Mg2CdGeS4 (space group Cm), biaxially strained by +2% in the (001) plane by vdW-DF-C09 -> atomic volume 19.5 Å3/atom
MoRh2Al3 (space group P4/mmm) by DFT-PBEsol -> electronic density of states near the Fermi level (within about 0.2 eV) 0.659 states/eV per atom, spin polarisation near the Fermi level 8.40 %, largest local magnetic moment (spin contribution) 0.276 μ_B
TiCo7 (space group P-6m2), biaxially strained by -1.5% in the (0001) plane by DFT-PBEsol -> atomic volume 10.5 Å3/atom
cubic pyrochlore Ca2Ta2O7, biaxially strained by +2% in the (001) plane by DFT-r2SCAN -> atomic volume 13.3 Å3/atom [experimental value: unstrained Ca2Ta2O7 (Fd-3m): volume 12.67 Å³/atom (diffraction)]
RbAg3S2 (space group C2/m) by SevenNet-0+D3(BJ) (machine-learned potential) -> ΔHf -0.43 eV per atom
RuF2Cl2 (space group Cmmm) by MS-PBEl (remark: not the ground state; doubtful) -> orientationally averaged effective hole mass (harmonic average) 1.676 mₑ
CaBePH (space group P3m1) by DFT-r2SCAN -> bulk modulus K 74 GPa
CBr2OS (space group P21/c) by SevenNet-l3i5+D3(BJ) (machine-learned potential) (remark: doubtful: it relaxed to a cell whose proportions differ from the given one's by over 8%) -> ΔHf -0.43 eV per atom
LiSeAsS (space group Cm), biaxially strained by +1% in the (100) plane, cell otherwise fixed by MN12-SX -> photon energy at which the absorption coefficient reaches 10 μm⁻¹ 1.084 eV, R(589 nm) 34.42 %, refractive index at 589 nm 2.768, k (589 nm) 1.639, refractive index at 193 nm 2.059, k (193 nm) 1.339
Mg5BeNiSe8 (space group Immm) by PBE0 -> atomic volume 20.3 Å3/atom
NbVBr6 (space group Fm-3m) by DFT-r2SCAN -> magnetization M 0.25 μ_B/atom
ScTiNb2Si2 (space group Ima2) by DFT-r2SCAN -> electronic density of states near the Fermi level (within about 0.4 eV) 0.672 states/eV per atom